Within MACE-MPA-0 (machine-learned potential), PdCo₃Te₄ (P2/m, #10) (-1.2% biaxial strain parallel to (100)) is found to have an atomic volume of 18.7 Å³ per atom.
Sr2Hf2SiCl5 (Immm) (-0.5% biaxial strain in the (010) plane) was studied in GGA-PBEsol, where its atomic volume equals 23.4 Å³ per atom.
nickel oxide (R3̄m, #166) was studied in PET-OMat-S (machine-learned potential), where its atomic volume equals 9.4 Å³ per atom. Measurements on NiO (Fm-3m) find a volume of 9.11 Å³/atom (diffraction).
Within PET-OMat-S (machine-learned potential), ordered W₀.₅Mo₀.₅Ru₃ (P6̄m2, #187) (+1% biaxial strain parallel to (0001)) is found to have an atomic volume of 14.5 Å³ per atom.
defect chalcopyrite cadmium gallium selenide (I4̄, #82) was studied in PET-OMAD-S (machine-learned potential), where its atomic volume equals 25.3 Å³ per atom. Experimentally, it has a volume of 25.28 Å³/atom (diffraction).
NbHfCN (R3m, #160) (+1.5% biaxial strain parallel to (0001)) was studied in GGA-PBEsol, where its atomic volume equals 11.5 Å³ per atom.
HfSiC2 (P63mc) (P3m1 order with 50% unlike pairs) was studied in MACE-MPA-0 (machine-learned potential), where its atomic volume equals 13.5 Å³ per atom.
Within TPSS, InAuSeTe (P3m1, #156) is found to have an atomic volume of 31.5 Å³ per atom.
ZrWO5 (I4mm) (at 4.5 GPa) was studied in GGA-PBEsol, where its atomic volume equals 18.8 Å³ per atom.
Within PET-OMat-S (machine-learned potential), VW3CN3 (P3m1) is found to have an atomic volume of 10.1 Å³ per atom.
Within CHGNet 0.3.0 (machine-learned potential), hexagonal diamond silicon (under uniaxial strain of -1.2% in the [11̄00] direction) is found to have an atomic volume of 20.3 Å³ per atom. As measured, unstrained Si (Fd-3m) has a volume of 20.02 Å³/atom (diffraction).
MoZrHf₂N₄ (P4mm, #99) was studied in MACE-MPA-0 (machine-learned potential), where its atomic volume equals 11.5 Å³ per atom.
Within LDA, Sb₄As₃I₃ (C2/m, #12) is found to have an atomic volume of 29.3 Å³ per atom.
Within PET-OMat-S (machine-learned potential), hcp tantalum (P6₃/mmc, #194) is found to have an atomic volume of 18.8 Å³ per atom. Measurements on Ta (P-421m) find a volume of 18.44 Å³/atom (295 K, diffraction).
InB₂N₂Sb (Cm, #8) was studied in GGA-PBEsol, where its atomic volume equals 15.9 Å³ per atom.
ZnCa₂Ge₃H₂ (Pm, #6) was studied in GGA-PBEsol, where its atomic volume equals 17.5 Å³ per atom.
Within rev-vdW-DF2, arsenic monosulfide (P6₃/mmc, #194) is found to have an atomic volume of 18.8 Å³ per atom. Experimentally, AsS (P21/c) has a volume of 24.96 Å³/atom (293 K, diffraction).
Within r²SCAN, calcium orthostannate (Pbam, #55) (under uniaxial strain of -1% in the [001] direction) is found to have an atomic volume of 13.0 Å³ per atom. In experiments on unstrained Ca2SnO4 (Pbam), the volume is 13.02 Å³/atom (diffraction).
CdZn5S3Se3 (Cm) (-0.5% biaxial strain in the (001) plane) was studied in GGA-PBEsol, where its atomic volume equals 21.6 Å³ per atom.
ordered SrHf₀.₅Zr₀.₅O₃ (Fm3̄m, #225) (at a pressure of 3 GPa) was studied in r²SCAN, where its atomic volume equals 13.8 Å³ per atom.
AlC2N (P2221) was studied in SevenNet-0 (machine-learned potential), where its atomic volume equals 8.2 Å³ per atom.
Within GFN1-xTB (tight binding), ordered AlP₀.₄As₀.₆ (I4̄m2, #119) (under uniaxial strain of -1% in the [100] direction) is found to have an atomic volume of 21.4 Å³ per atom.
sodium tetrachloroindate (R3̄m, #166) was studied in PBE+D3(BJ), where its atomic volume equals 24.0 Å³ per atom.
Within rigid-ion Morse (force field), ordered Sn₀.₅Si₀.₅O₂ (F4̄3m, #216) (at a pressure of 1 GPa) is found to have an atomic volume of 22.3 Å³ per atom.
KZnLaH6 (P3m1) was studied in MACE-MPA-0 (machine-learned potential), where its atomic volume equals 11.2 Å³ per atom.
Within LDA, SnZrPb₂O₆ (I4/m, #87) (at a pressure of 8 GPa) is found to have an atomic volume of 13.0 Å³ per atom.
Within non-SCC DFTB (tight binding), alpha-quartz silica is found to have an atomic volume of 12.3 Å³ per atom. In the lab, it shows a volume of 12.58 Å³/atom (diffraction).
CdHgSSe (P3m1) (+0.8% uniaxial strain along [0001]) was studied in Stillinger-Weber (force field), where its atomic volume equals 26.5 Å³ per atom.
Within GGA-PBE, Bi₄Au (P4/nbm, #125) is found to have an atomic volume of 30.1 Å³ per atom.
Within PBE+U, K3V3C2O12 (P31m) is found to have an atomic volume of 12.6 Å³ per atom.
Cs2SnGeI6 (P4/m) (-3% uniaxial strain along [100]) was studied in GGA-PBEsol, where its atomic volume equals 42.4 Å³ per atom.
CrVO4-type PVO₄ (Cmcm, #63) (-1.5% biaxial strain parallel to (001)) was studied in r²SCAN, where its atomic volume equals 10.6 Å³ per atom. Measurements on unstrained PVO4 (Cmcm) find a volume of 10.65 Å³/atom (diffraction).